Simulation summary

r²SCAN+rVV10 gives CrCa₂P₃ [P1̄] (-2% (001) biaxial strain) an atomic volume of 19.6 Å^3/atom.
DFT (r2SCAN) predicts that AgPd₂Mg [Fm3̄m] has an atomic volume of 15.8 Å^3/atom.
PET-OMAD-S (machine-learned potential) gives Pb2ZnHgTe4 [P2/m] an atomic volume of 28.8 Å^3/atom.
PET-OMAD-S+D3(BJ) (machine-learned potential) gives C₂₄H₁₂ [P2₁/c] an atomic volume of 9.1 Å^3/atom. As measured, it has a volume of 9.92 Å³/atom (diffraction).
hybrid DFT (HSE06) gives In₅Ag₃ [Cm] an atomic volume of 22.7 Å^3/atom.
PET-OMat-S (machine-learned potential) predicts that beta-USi₂ (+3% (101̄0) biaxial strain) has an atomic volume of 18.4 Å^3/atom. As measured, unstrained USi2 (P6/mmm) has a volume of 20.08 Å³/atom (diffraction).
DFT (PBEsol) predicts that Al₃Ti₉CN₂ [P3̄m1] has an atomic volume of 13.8 Å^3/atom.
DFT (r2SCAN) gives Hg₂U [P6/mmm] (+2.4% (0001) biaxial strain) an atomic volume of 23.9 Å^3/atom. In the lab, unstrained Hg2U (P6/mmm) shows a volume of 23.00 Å³/atom (diffraction).
SevenNet-0 (machine-learned potential) predicts that CrCaF₆ [Fm3̄m] has an atomic volume of 17.6 Å^3/atom. In experiments on CrCaF6 (R-3), the volume is 14.54 Å³/atom (diffraction).
MS0 gives Ru5Pt2Si2Ge2 [P3m1] (at 5 GPa) an atomic volume of 14.2 Å^3/atom.
rVV10 gives AlSbSe₄ [C2/m] an atomic volume of 25.0 Å^3/atom.
DFT (LDA) gives Ag3Cu2NiSn2 [R3m] (at 16 GPa) an atomic volume of 14.1 Å^3/atom.
DFT (PBEsol) predicts that NiCoGe₂Si₂ [R3m] (under 2.5 GPa pressure) has an atomic volume of 13.5 Å^3/atom.
hybrid DFT (HSE06) predicts that WV₂HfO₁₀ [P4] (under 10 GPa pressure) has an atomic volume of 11.7 Å^3/atom.
PET-OMat-S (machine-learned potential) predicts that Fe2PtAl3 [P4/mmm] (-1% uniaxial strain along [100]) has an atomic volume of 12.6 Å^3/atom.
DFT (r2SCAN) predicts that Cs2US4 [I4/mmm] has an atomic volume of 33.8 Å^3/atom.